compound, symmetry, case, functional, remark, result, experiment
monoclinic cesium tetrafluoroantimonate, C2, "O_F (1-fold site), 1 in 16", SevenNet-0 (machine-learned potential), -, substitution energy 2.17 eV, -
cubic rubidium hexabromostannate(IV), -, -, PBE0@PBE, -, calculated electronic band gap 2.98 eV, -
GeCu2O4, C2/c, -, DFT (r2SCAN), -, largest single-site spin moment (m_max) 0.687 μB, "GeCu2O4 (I41/amd): ordered moment 0.89 μB (for Cu, 2 K, neutron powder diffraction)"
rhombohedral Na2YTlBr6, R3, "Pb_Tl, 1 in 4", PBE0, -, calculated largest eigenvalue gap in the neighborhood of the Fermi level 2.868 eV; calculated electronic gap between occupied and empty levels 2.520 eV; total magnetic moment per cell 1 μB; largest single-site spin moment (m_max) 0.340 μB, -
cubic CaPdBi, F-43m, -, PET-OMat-S (machine-learned potential), -, cell volume per atom 26.4 Å^3/atom, -
PbSeO4, P21/c, "(001) surface, 7.0 Å film", rev-vdW-DF2, -, ionization potential 7.65 eV, -
monoclinic Y3Au4Ga2(010), C2/m, 6.8 Å film, DFT (PBEsol), -, work function φ 4.15 eV, -
orthorhombic Sn2GeSiO8(010), Imm2, 9.7 Å film, WC, doubtful: it includes the strain energy of another functional's geometry, specific surface energy 1.25 J m-2, -